Calculated properties

| Compound | Symmetry | Case | Method | Remark | Result | lab value |
|---|---|---|---|---|---|---|
| ordered Mg<sub>0.5</sub>Zn<sub>0.5</sub>O | P4/mmm, No. 123 | -3% biaxial strain in the (001) plane | PBE0@PBE | - | theoretical smallest direct gap 5.466 eV | Mg0.5Zn0.5O (alloy, P63mc): band gap 4.5 eV (film) |
| B1 NZr | - | +1.5% uniaxial strain along [001], other dimensions held | DFT-PBEsol | - | lowest optical phonon at the zone centre (negative if imaginary) 460.1 cm⁻¹ | - |
| MoN<sub>2</sub>Ti<sub>3</sub> | Imm2, No. 44 | -1% biaxial strain in the (001) plane | PET-OMAD-S (machine-learned potential) | - | energy relative to the unstrained cell 3.195 meV/atom; mean in-plane stress, positive in tension -4.340 GPa | - |
| GeRu | Pm-3m, No. 221 | on the lattice of RuSi | DFT-PBEsol | - | mean distance to the nearest neighbour 2.521 Å; mean distance from the Ge site to its 8 nearest neighbours 2.521 Å | - |
| In3AlN4 | P-43m | - | GFN1-xTB (tight binding) | - | volume 16.0 Å³/atom | - |
| Zr2TiGeO8 | Cm | -3.6% biaxial strain in the (010) plane | DFT-PBEsol | - | volume 12.4 Å³/atom | - |
| InS | P-6m2 | - | r2SCAN+rVV10 | without LO-TO splitting | top optical phonon 296 cm-1 | InS (Pnnm): highest zone-centre phonon 317.6 cm⁻¹ (single crystal, 300 K, Raman scattering) |
| CrN<sub>3</sub>NbW | R32, No. 155 | - | DFT-PBEsol | - | net moment 0.24 μB/atom | - |
| O<sub>2</sub>Ti-II | - | +1% uniaxial strain along [001] | DFT-r2SCAN | - | energy relative to the unstrained cell 0.906 meV/atom; uniaxial stress, positive in tension 2.848 GPa | - |
| Al4AsSb3 | Cm | at 0.5 GPa | DFT-PBEsol | - | volume 27.4 Å³/atom | - |
| HgSeSn<sub>2</sub>Te<sub>2</sub> | P-3m1, No. 164 | -1.5% biaxial strain in the (0001) plane | DFT-PBE | - | lattice constant a 4.354 Å; lattice constant c 10.78 Å; density 7.243 g/cm³; mean distance to the nearest neighbour 3.074 Å; shortest distance from Hg to its first shell of neighbours 3.111 Å; longest distance from Hg to its first shell of neighbours 3.111 Å | - |
| ordered Al<sub>0.5</sub>Ga<sub>0.5</sub>B<sub>2</sub>N<sub>3</sub> | Pm, No. 6 | -3% biaxial strain in the (001) plane | DFT-r2SCAN | - | longest distance from N to its first shell of neighbours 1.641 Å; strain normal to the (001) plane 0.799 % | - |
| ordered Si<sub>0.5</sub>Ge<sub>0.5</sub> | Pm, No. 6 | +1.6% uniaxial strain along [010], other dimensions held | DFT-PBE | - | theoretical smallest direct gap 0.170 eV | - |
| BaHf<sub>2</sub>O<sub>6</sub>Pb | P4/mmm, No. 123 | -2.4% biaxial strain in the (001) plane | DFT-PBEsol | - | theoretical smallest direct gap 3.593 eV | - |
| chalcostibite CuS<sub>2</sub>Sb | - | - | DFT-PBE | - | hole mass (harmonic mean over directions) 3.685 m_e | - |
| wurtzite MgSe | - | - | DFT-r2SCAN | - | volume 26.2 Å³/atom | - |